Calculated properties

WV (Fd$\bar{3}$m) | DFT (r2SCAN) (remark: doubtful) | average Fermi velocity: 5.055 10⁵ m/s
SO$_{2}$ (Ama2) | PET-OMAD-S (machine-learned potential) | average volume per atom: 14.8 Å3/atom [lab value: SO2 (Aea2): volume 18.45 Å³/atom (143 K, diffraction)]
Cd$_{3}$HgSe$_{2}$Te$_{2}$ (P3m1) | PET-OMat-S (machine-learned potential) | average volume per atom: 33.2 Å3/atom
MgO$_{2}$ (Immm) | DFT (LDA) | calculated lowest direct band-gap energy E$_{dir}$: 2.898 eV [lab value: MgO2 (Pa-3): optical gap 4.41 eV (nanostructure, UV-Vis absorption)]
CoPd3 (P4/mmm), -1% biaxial strain in the (001) plane | SOGGA | lowest zone-centre optic mode frequency (negative when imaginary): 116.4 cm⁻¹
BaIrF$_{6}$ (R$\bar{3}$m), (11$\bar{2}$0)-plane biaxial strain: +1.5%, cell clamped out of plane | v2-sregTM | total magnetic moment per atom: 0.13 Bohr magnetons per atom
PbHgBe2Te4 (P3m1) | rSCAN (remark: doubtful: it includes the strain energy of another functional's geometry) | E$_{form}$: -0.25 eV per atom
La$_{2}$ZnO$_{2}$ (I4/mmm) | hybrid DFT (HSE06) (remark: without LO-TO splitting) | highest phonon wavenumber at q = 0 (without LO–TO splitting): 407 cm⁻¹